DFT results

C7H15B10N [P-1, #2] by r2SCAN+rVV10 => average volume per atom 9 Å³/atom
C14H17N3O4 [P-1, #2] by r2SCAN+rVV10 => average volume per atom 8 Å³/atom
Ca3Mn7O24Sr5Ti [Cm, #8] by r2SCAN+U => average volume per atom 11 Å³/atom
Sr-Mg-Zn compound SrMg7Zn5 [Imm2, #44] by r²SCAN => average volume per atom 20 Å³/atom
CaAg(SeO3)2 [C2/c] by r²SCAN => average volume per atom 15 Å³/atom
Ba-Al-Bi compound Ba3Al2Bi4 [C2/c, #15] by r2SCAN+rVV10 => average volume per atom 38 Å³/atom
Pt2AgSi4 (platinum silver silicide) [R-3m, #166] by r²SCAN => average volume per atom 17 Å³/atom
Ga12Al6Ge (gallium aluminum germanide) [R-3, #148] by r²SCAN => average volume per atom 19 Å³/atom
La3MnAl3Sn2 [P-62m] by r²SCAN => average volume per atom 25 Å³/atom
RbMnCr2O8 (rubidium manganese chromium oxide) [P-1, #2] by r2SCAN+U => average volume per atom 16 Å³/atom
Cs3Y3ZrS8 (cesium yttrium zirconium sulfide) [R-3m, #166] by r2SCAN+rVV10 => average volume per atom 30 Å³/atom
Fe-Co-Al compound Fe4CoAl2 [R-3m, #166] by r²SCAN => average volume per atom 12 Å³/atom
FIPu [P4/nmm, #129] by r2SCAN+rVV10 => average volume per atom 24 Å³/atom
Sn2B2O5 [P1] by r²SCAN => average volume per atom 13 Å³/atom
Fe5O24P6Sb [P1, #1] by r2SCAN+U => average volume per atom 12 Å³/atom
CsO3SeTl [P-3m1, #164] by r²SCAN => average volume per atom 22 Å³/atom
C15H10N2S [P-1, #2] by r2SCAN+rVV10 => average volume per atom 10 Å³/atom
Ba-Pt-Zn-In compound BaPt2ZnIn [I-4m2, #119] by r²SCAN => average volume per atom 23 Å³/atom
Ti-Pt-Al compound TiPt5Al [P4/mmm, #123] by r²SCAN => average volume per atom 16 Å³/atom
FO11V6 [P1, #1] by r2SCAN+U => average volume per atom 10 Å³/atom
Ti-Mo-Ga compound Ti3Mo2Ga [P4/mmm, #123] by r²SCAN => average volume per atom 16 Å³/atom
Li4CrVTe2O12 [P1] by r²SCAN => average volume per atom 10 Å³/atom
Na2CuSnSe4 (sodium copper tin selenide) [I-4, #82] by r2SCAN+rVV10 => average volume per atom 25 Å³/atom
KPSe5Ti [C2/m, #12] by r2SCAN+rVV10 => average volume per atom 28 Å³/atom
Ni-Pd-Ga-Al compound NiPdGaAl [F-43m, #216] by r²SCAN => average volume per atom 13 Å³/atom
W3IrB3 [Cmcm] by r²SCAN => average volume per atom 11 Å³/atom
Ag5SbSe5 [C2/m] by r²SCAN => average volume per atom 23 Å³/atom
Sr2Pd6InSb (strontium palladium indium antimonide) [C2/m, #12] by r²SCAN => average volume per atom 23 Å³/atom
BiP3O9 [C2221] by r²SCAN => average volume per atom 13 Å³/atom; vs experimental value: BiP3O9 (P21/c): volume = 13.07 Å³/atom (diffraction)
PdTi3S6 (palladium titanium sulfide) [R-3, #148] by r²SCAN => average volume per atom 18 Å³/atom
Mn3GaC [Pm-3m] by r²SCAN => average volume per atom 13 Å³/atom; vs experimental value: volume = 11.83 Å³/atom (diffraction)
Sr3Al2Ge2 (strontium aluminum germanide) [Immm, #71] by r²SCAN => average volume per atom 28 Å³/atom